In the lab, GaS (3R rhombohedral R-3m) shows a highest zone-centre phonon of 362 cm⁻¹ (film, Raman). With PBEsol+D3(BJ), we obtain for rhombohedral gallium monosulfide (R-3m) (+2.25% shear strain between [11-20] and [0001]) (remark: without LO-TO splitting) a highest phonon wavenumber at q = 0 (without LO–TO splitting) of 378 1/cm. With GAM, we obtain for CaAuZn2Si (I4mm) (remark: without LO-TO splitting) a highest phonon wavenumber at q = 0 (without LO–TO splitting) of 335 1/cm. Calculations on tetragonal Pt2AuCu (P4/mmm) (on the lattice of Ni2AuCu) with r2SCAN (remark: without LO-TO splitting) yield a highest phonon wavenumber at q = 0 (without LO–TO splitting) of 288 1/cm. Calculations on half-Heusler ZrNiGe (F-43m) with HSE06 (remark: without LO-TO splitting) yield a highest phonon wavenumber at q = 0 (without LO–TO splitting) of 251 1/cm. Calculations on trigonal Cs4Sn3PbSb4 (P3m1) (-2.4% biaxial strain in the (10-10) plane, other dimensions held) with r2SCAN (remark: without LO-TO splitting) yield a highest phonon wavenumber at q = 0 (without LO–TO splitting) of 166 1/cm. With HSE06, we obtain for tetragonal BaLaO (P4/nmm) (remark: without LO-TO splitting) a highest phonon wavenumber at q = 0 (without LO–TO splitting) of 372 1/cm. Calculations on cubic Ti6Al2N (Fm-3m) with MACE-MPA-0 (machine-learned potential) (remark: without LO-TO splitting) yield a highest phonon wavenumber at q = 0 (without LO–TO splitting) of 416 1/cm. Calculations on cubic trihafnium tetranitride (I-43d) (+3% uniaxial strain along [110]) with r2SCAN (remark: without LO-TO splitting) yield a highest phonon wavenumber at q = 0 (without LO–TO splitting) of 702 1/cm.